Calculated properties

According to r2SCAN, La3Mg3Pd2Au in P-62m has an EFG tensor eigenvalue Vzz for Au of 3.91 ×10²¹ V/m², a η of the EFG at Au of 0.00, an abs(CQ) for Au of 51.7 MHz and a highest Au NQR frequency of 25.8 MHz.
According to r²SCAN+SOC, Sr2Mn(OH)6 in P21/c has a Mn orbital moment for magnetization along the b axis of 0.002 μB and a m_orb(Mn) for M ∥ [3 0 −2] of 0.002 μB.
At the r²SCAN+rVV10 level, NiAu3Bi8 in R-3 shows an abs(CQ) for Au of 37.5 MHz and a highest Au NQR frequency of 19.4 MHz.
At the r²SCAN+rVV10 level, amorphous Sb0.17Se0.83 shows a high-frequency relative permittivity (ε∞) of 8.17 and an εs of 12.1.
At the r²SCAN+rVV10 level, Mo-terminated molybdenum diboride (0001) covered by antimony (0001) shows a work of adhesion (capped at twice the metal surface energy) of 0.42 J m⁻².
According to r²SCAN+U shifted to the HSE06 gap, CaLa3Mn4O10 in Pc has an α at 589 nm (direct transitions only) of 37 per μm.
According to GW (G₀W₀@r²SCAN), hexagonal La2O2S in P-3m1 has a theoretical minimum direct band gap of 4.92 eV and a theoretical lowest direct bandgap including spin-orbit interaction of 4.88 eV.
According to r²SCAN+rVV10, AgAuIn2Se4 in I-42m has an EFG tensor eigenvalue Vzz for Au of -6.14 ×10²¹ V/m², a η of the EFG at Au of 0.00, an abs(CQ) for Au of 81.2 MHz and a highest Au NQR frequency of 40.6 MHz.
At the HSE06+SOC level, holes in In6S7 in P21/m shows a Seebeck coefficient (1e+21 cm⁻³ doping, 600 K) of 33 uV/K.
According to r²SCAN+SOC, La6FeGe2 in P-62m has a m_orb(Fe) for M ∥ [120] of 0.040 μB.
At the HSE06 level, the point defect Br_N in amorphous SiN (atomic ratio Si:N = 42.9:57.1) (remark: this method failed its lab check in oxides; a learned potential made the glass) shows a std. dev. of the 0/-1 charge transition level (above VBM, over sites) of 0.50 eV.
At the r²SCAN with HSE06 band edges level, Ta on Hf's site in orthorhombic-I HfO2 in Pbca shows a transition level ε(0/−) measured down from the CBM of 0.83 eV.
At the r²SCAN+rVV10 level, PuSb in P4/mmm shows a V/N of 27 Å³ per atom. As measured, PuSb (Fm-3m) has a volume of 30.39 Å³/atom (diffraction).
According to r²SCAN+SOC, LaCo3B in Imma has a La orbital magnetic moment (spin quantization axis along a) of -0.018 μB, a B orbital magnetic moment (spin quantization axis along a) of -0.003 μB, a La orbital moment for magnetization along the c axis of -0.014 μB and a B orbital moment for magnetization along the c axis of -0.003 μB.
At the r²SCAN with HSE06 band edges level, Hf on Y's site in Gd2S3-type Y2O3 in Pnma (site 4c at 0.26 0.25 0.95, in the growth that favours it most) (remark: further charges may be stable) shows a formation energy for EF in the middle of the band gap of -1.47 eV.
According to HSE06, Li4MgMnO6 in C2 has a max abs(m) in Mn atomic spheres of 2.71 μB and a max abs(m) in O atomic spheres of 0.54 μB.
At the r²SCAN+rVV10 with HSE06 band edges level, P3121 Se(10-10) on P3121 GeO2(10-10) shows a valence band step from GeO2 to Se of 4.31 eV and a conduction band step from GeO2 to Se of 0.45 eV.
At the r²SCAN+SOC level, SrCo2Ga2B in P4/mmm shows a Co orbital moment for magnetization along the c axis of 0.020 μB and a Co orbital magnetic moment (spin quantization axis along a) of 0.027 μB.
At the r2SCAN level, Co3Ir2 in C2/m (remark: without LO-TO splitting) shows a highest optical phonon frequency at Γ of 233 1/cm.
According to r²SCAN+rVV10, 197Au Mössbauer spectroscopy of CaAu2SnSe4 in I222 has an electric quadrupole splitting at the gold nucleus of -4.69 mm/s, an EFG tensor eigenvalue Vzz for Au of -44.2 ×10²¹ V/m² and a η of the EFG at Au of 0.02.
At the r²SCAN+U level, CrV2O6 in P-1 shows an opposite-spin valence band edge below the VBM of 1.56 eV and a width of the fully spin-polarized energy window above the CBM of 0.23 eV.
At the r2SCAN level, 197Au Mössbauer spectroscopy of BaAuIn2Sn in I4mm shows an electric quadrupole splitting at the gold nucleus of -0.67 mm/s, an EFG tensor eigenvalue Vzz for Au of -6.33 ×10²¹ V/m² and a η of the EFG at Au of 0.00.
According to r2SCAN, amorphous Ba0.7Sr0.3O1 on 4H-SiC (remark: a learned potential made the glass) has an insulator density of 5.212 g/cm³ and an optical dielectric constant of the insulator of 3.767.
At the r2SCAN level, 193Ir Mössbauer spectroscopy of Co2Ni2Ir in C2/m shows an electric quadrupole splitting at the iridium nucleus of -0.48 mm/s, an EFG tensor eigenvalue Vzz for Ir of -2.94 ×10²¹ V/m² and a η of the EFG at Ir of 0.57.